Calculated properties

| formula | symmetry | case | theory | remark | result | experiment |
|---|---|---|---|---|---|---|
| triclinic GdCuW2O8 | P-1 | - | r2SCAN+U | - | K_0 119 GPa | - |
| orthorhombic NbPtGe | Pnma | - | Eliashberg theory (on r2SCAN's linear response, with PBEsol's spin-orbit correction) | - | r2SCAN superconducting coherence length in the clean limit, including any spin-orbit correction 26 nm; λ × mean-squared phonon energy from r2SCAN (SOC correction included, if any) 145 meV²; logarithmically averaged phonon energy ħω_log 8.3 meV | - |
| hexagonal ZrCoGa | P-62m | - | r2SCAN+DMFT at 600 K with a fixed double counting | with mostly assumed scattering | paramagnetic DMFT electronic thermal conductivity at 600 K 17.8 W/mK | - |
| LiBa4CuO4(CO3)2 | I-42m | - | HSE | - | formation energy per atom -2.2 eV per atom | - |
| rhombohedral DyOF | - | - | r²SCAN | - | atomic volume 13 Å3/atom | - |
| cubic OsGe | P213 | (110) face | r²SCAN | - | workfunction 5.1 eV | - |
| tetragonal TbMnSi | P4/nmm | - | r²SCAN | - | atomic volume 19 Å3/atom | volume = 19.09 Å³/atom (diffraction) |
| monoclinic Sr2TaN3 | C2/c | - | HSE | - | total magnetic moment per atom 0.0 μ_B/atom | - |
| Rb2IrN2 | P-3m1 | - | r²SCAN | - | atomic volume 25 Å3/atom | - |
| tetragonal MgZn2P2 | P42/nmc | temperature: 300 | Boltzmann equation in r2SCAN+rVV10 | - | average κ_lat (r2SCAN+vdW, 300 K) 2.11 W/mK; worst-direction phonon thermal conductivity k_ph at 300 K (Boltzmann transport, r2SCAN) 2.11 W/mK; ratio of maximum to minimum directional lattice thermal conductivity at 300 K from the Boltzmann transport equation with the r2SCAN functional 1.00; average relative linewidth ⟨Γ/ω⟩ at 300 K from the r2SCAN phonon Boltzmann equation 3.40 %; r2SCAN BTE coherent share of κ_lat at 300 K 16.00 % | - |
| hexagonal AlB2 | P6/mmm | - | r²SCAN | - | formation energy per atom 0.0 eV per atom | formation enthalpy = -67 kJ/mol (hexagonal) |
| CrCoGe | P63/mmc | - | r²SCAN | - | total magnetic moment per atom 0.0 μ_B/atom | - |
| monoclinic Nd3Rh7Sb4 | C2/m | - | r²SCAN | - | atomic volume 20 Å3/atom | - |
| tetragonal Sc4TiNi5 | P4/mmm | - | r²SCAN | - | total magnetic moment per atom 0.0 μ_B/atom | - |
| wurtzite MgSe | P63mc | temperature: 300, mass of: Mg, mass: 63.5 | Boltzmann equation in r2SCAN, with Mg's mass set to 63.5 | - | r2SCAN Boltzmann-transport lattice thermal conductivity κ_lat at 300 K, averaged over x, y and z, with the mass of one element artificially changed 17.27 W/mK; maximum directional κ_L at 300 K from the r2SCAN phonon Boltzmann transport equation with one element's mass modified 17.66 W/mK; lowest directional κ_L at 300 K (r2SCAN, phonon BTE, mass of one element altered) 17.08 W/mK; r2SCAN-BTE phonon thermal conductivity anisotropy factor (highest/lowest direction) at 300 K after changing the atomic mass of one element 1.03; orientationally averaged lattice thermal conductivity κ_l at 300 K with monoisotopic elements and mass substitution on one species (Peierls–Boltzmann equation, r2SCAN) 18.40 W/mK; average frequency-normalised phonon broadening at 300 K from Boltzmann transport in r2SCAN with a modified mass for one element 0.79 % | - |
| TmAgW2O8 | C2/m | - | HSE | 4f levels left out | computed minimum direct band gap 4.51 eV | - |
| hexagonal ZrNbGa | P63/mmc | - | r²SCAN | - | formation energy per atom -0.5 eV per atom | - |
| NiAs-type VP | - | (20-21) face | r²SCAN | - | surface formation energy 1.9 J m⁻² | - |
| hexagonal Sr(SH)I | P63mc | - | r2SCAN+rVV10 | - | K_0 23 GPa | - |
| tetragonal AgCu2AsS4 | I-42m | (001) face | r²SCAN | may be polar | surface formation energy 0.6 J m⁻² | - |
| monoclinic LaCuTeS | P21/c | (110) face | r²SCAN | - | surface formation energy 0.6 J m⁻² | - |
| half-Heusler FeTiTe | - | - | r²SCAN | - | total magnetic moment per atom 0.0 μ_B/atom | - |
| cubic Pd6CuTe | Fm-3m | - | r²SCAN | - | second-highest principal plasma energy divided by the highest 1; solar absorptance α_s (flat surface) 38 %; visible light transmittance of a film 10 nm thick 22 %; plasmonic quality factor −ε_1/ε_2 at 633 nm 0.15; optical reflectance for 633 nm light 57 %; difference in reflectivity between polarization directions at a wavelength of 633 nm 0 points | - |
| orthorhombic CaGe | Cmcm | (010) face | r2SCAN+rVV10 | - | workfunction 2.1 eV | - |
| hexagonal Ti4AlC3 | P63/mmc | - | phonons alone in r2SCAN, at 300 K | - | electron λ_mfp (300 K, r2SCAN, any SOC correction applied) 14.9 nm; electron-phonon resistivity ρ_e-ph at T = 300 K 16.70 uOhm cm | - |
| tetragonal Zr3Si | P42/n | (111) face | r²SCAN | - | surface formation energy 1.9 J m⁻² | - |
| cubic ordered Zr0.25Ti0.75N | Pm-3m | - | r2SCAN, from the Fermi surface | - | directionally averaged Drude plasma energy 7.47 eV | - |
| tetragonal AgAlGeTe4 | I-4 | - | at 0 K, r2SCAN+rVV10 | - | maximum clamped Pockels coefficient r^S 10.67 pm/V; maximum n³r (clamped) 347.6 pm/V; clamped (n³r/ε)_max with ε along the field 28.76 pm/V | - |
| trigonal YMg2Au3 | P-3m1 | - | r²SCAN | - | volumetric mass density 10.21 g/cc; E_hull (compound itself excluded from the hull) 19 meV/atom; cohesive energy 3.70 eV per atom; electronic density of states at the Fermi level N(E_F) 0.41 per eV per atom | - |
| monoclinic AgAlTeS | Cc | - | r2SCANh | - | computed minimum direct band gap 2.54 eV; computed band gap including spin-orbit coupling 2.49 eV; volumetric mass density 4.78 g/cc; E_hull (compound itself excluded from the hull) 43 meV/atom | - |
| orthorhombic GaAl2P3 | Imm2 | temperature: 300 | r²SCAN | - | r2SCAN-BTE phonon thermal conductivity at 300 K, maximised over all directions 54.66 W/mK; κ_L (avg., isotopically pure, 300 K, r2SCAN-BTE) 46.78 W/mK; r2SCAN BTE 4ph share of heat-carrying phonon scattering at T = 300 K 5.0 %; phonon mean free path at 50% cumulative lattice thermal conductivity at 300 K (BTE, r2SCAN) 323.5 nm; κ_L along a at 300 K (BTE, r2SCAN) 54.66 W/mK; phonon thermal conductivity along b at 300 K from r²SCAN Boltzmann transport calculations 40.19 W/mK | - |
| triclinic BaCa3La2Sb2O12 | P1 | - | r2SCANh | - | total magnetic moment per atom 0.0 μ_B/atom | - |